crystal; space group; system; functional; remark; result; observed
calcium platinum fluoride CaPtF₆; R3̄; Mg_Ca, substitution level 1/4; WC; -; substitution energy 1.8 eV; -
AuSb₂F₁₂; P1̄; v_F⁰ (site 6 of 6), relative to the pure elements, supercell of 30 atoms; r2SCAN+D3(BJ); doubtful: it includes the strain energy of another functional's geometry; defect formation energy 2.8 eV; -
Ga₂Li₁₀SeS₇; Pm; two widely spaced dopants; HSEsol; -; "calculated widest gap near the Fermi level 3.700 eV; calculated gap between filled and empty levels 3.700 eV"; -
intermetallic MnNi₂Al₃; P4/mmm; (110) slab, 4.0 Å thick; optPBE-vdW; -; "density of states within about 0.2 eV of the Fermi level 0.651 states/eV per atom; spin polarisation near the Fermi level -17.42 %; largest spin moment on one atom 2.995 μB"; -
Sb₂CrS₆; C2/m; -; OFR2; -; calculated band gap 0.0 eV; -
hafnium iron silicide Hf₄FeSi; P4/mcc; -; r2SCAN meta-GGA; -; calculated band gap 0.0 eV; -
SrMgAu5; I-4m2; (100) surface, 14.3 Å film; HSE06 hybrid DFT; doubtful: it includes the strain energy of another functional's geometry; surface energy 0.9 J/m2; -
intermetallic Zr₂Sn; P6₃/mmc; Mo_Zr (11-fold site), substitution level 1/24; SevenNet-l3i5 (machine-learned potential); -; substitution energy 1.3 eV; -
Nb2CSe2; R-3m; sheet, 3 layers; r2SCAN+D3(BJ); doubtful: the differences between the cells may be largely numerical noise or rounding; work function 5.2 eV; -
PtSnS₃Se; Cm; sheet, N = 3 layers; r2SCAN meta-GGA; doubtful; electron affinity 5.1 eV; -
intermetallic MgLu₃Rh₃Cu₂; Amm2; -; PET-OMAD-S (machine-learned potential); -; bulk modulus 110 GPa; -
Sn₂Pb₅Se₂Te₅; Cm; Na_Pb (site 5 of 5), substitution level 1/15; DFT-LDA; -; "calculated widest gap near the Fermi level 0.463 eV; calculated gap between filled and empty levels 0.000 eV"; -
manganese bismuth vanadium oxide MnBiVO₅; P1; Hf_V, substitution level 1/4; HSE06 hybrid DFT; -; "calculated widest gap near the Fermi level 2.603 eV; calculated gap between filled and empty levels 2.603 eV; net spin moment of the cell 1 μB; largest spin moment on one atom 4.382 μB"; undoped MnBiVO5 (P-1): band gap = 1.8 eV (powder, diffuse reflectance)
intermetallic TaPd₂; Immm; Fe_Pd, substitution level 1/18; r2SCAN+rVV10; doubtful: it includes the strain energy of another functional's geometry; substitution energy 1.3 eV; -
ilmenite SnCdO₃; -; Lu_Sn, substitution level 1/8; optB86b-vdW; -; "net spin moment of the cell 0.999 μB; largest spin moment on one atom 0.079 μB"; -
intermetallic Ti₂TaNi₂Al₅; P4/mbm; (101) slab, 5.3 Å thick; GGA-PBEsol; -; density of states within about 0.2 eV of the Fermi level 0.744 states/eV per atom; -
MgSnSi2O6; -; neutral O vacancy (next to 1 Mg and 2 Si) in a sheet, 30-atom cell; HSE06 hybrid DFT; -; "calculated widest gap near the Fermi level 2.871 eV; calculated gap between filled and empty levels 2.871 eV"; -
Mn3Fe3Co5Si5; R3m; -; MACE-MPA-0 (machine-learned potential); -; bulk modulus 195 GPa; -
InP; -; (100) film, about 14 Å thick, with As for the outermost P; r2SCAN meta-GGA; -; ionization energy 5.2 eV; -
lanthanum nickel iridium germanide La₂Ni₃IrGe₄; Cmm2; -; rVV10; -; density of states within about 0.4 eV of the Fermi level 0.687 states/eV per atom; -
titanium vanadium carbide TiVC; I4₁md; (110) slab, 8.5 Å thick; r2SCAN meta-GGA; -; work function 4.2 eV; -
CrMn2Si; P4/mmm; neutral Cr-on-Mn antisite, 32-atom cell; r2SCAN meta-GGA; -; "mean outward shift of the defect site's first shell of neighbours 0.003 Å; largest shift of a host atom 0.026 Å"; -
intermetallic Y₅Rh₂Pt; Fmmm; v_Pt⁰, relative to the pure elements, supercell of 32 atoms; OFR2; doubtful: it includes the strain energy of another functional's geometry; defect formation energy 3.5 eV; -
NiPd7Cu2Ag2; P1; -; EAM (force field); -; bulk modulus 167 GPa; -
intermetallic Ti₃FeRh₂; P4/mmm; (101) slab, 11.2 Å thick; optB88-vdW; -; density of states within about 0.2 eV of the Fermi level 0.852 states/eV per atom; -
aluminum molybdenum oxide Al₂MoO₆; P4₂/mnm; (001) slab, 17.1 Å thick; HSE06 hybrid DFT; -; calculated band gap 2.6 eV; -
hexagonal Mg₃BN₃; -; Au_B, substitution level 1/6; PBEsol+SOC; -; "net spin moment of the cell 1.997 μB; largest spin moment on one atom 0.347 μB; largest orbital moment on one atom, in size 0.067 μB"; -
lanthanum yttrium bismuth telluride La₂YBiTe₂; C2; -; HISS; -; "density of states within about 0.4 eV of the Fermi level 0.436 states/eV per atom; energy of mixing from Y3BiTe2 and La3BiTe2 in the Immm structure 9.471 meV/atom"; -
La2Pt6Zn; -; (0001) film, about 12 Å thick (on the ordered crystal's own axes), with Pd for the outermost Pt; mBEEF; -; work function 4.6 eV; -
K2NaInP2; C2/c; Se substituting for P, 1 in 8; GGA-PBEsol; doubtful: the moment doesn't fit the electron count, so bands are partly filled on this k-mesh; "calculated widest gap near the Fermi level 0.920 eV; calculated gap between filled and empty levels 0.000 eV"; -
Ta8Nb; I4/mmm; (110) surface, 7.0 Å film; r2SCAN meta-GGA; -; density of states within about 0.2 eV of the Fermi level 1.354 states/eV per atom; -
ZnHgSeTe; P3m1; v_Zn⁰ (next to 3 Se and 1 Te), supercell of 32 atoms; r2SCAN meta-GGA; -; "calculated widest gap near the Fermi level 0.433 eV; calculated gap between filled and empty levels 0.000 eV"; -